the Hubbard-I limit (on PBEsol, with multiplets scaled to measurement) predicts that Eu$_3$Al$_2$Si$_3$O$_{12}$ (Ia$\bar{3}$d, #230) has a valency of the f-element ion within the Hubbard-I approximation of 2.
the Hubbard-I limit (on PBEsol, with multiplets scaled to measurement) gives CeOsSi (P4/nmm, #129) a valency of the f-element ion within the Hubbard-I approximation of 3 and a Hubbard-I charge-transfer energy Δ$_{CT}$ (filled bands → f shell) of 3.9 eV.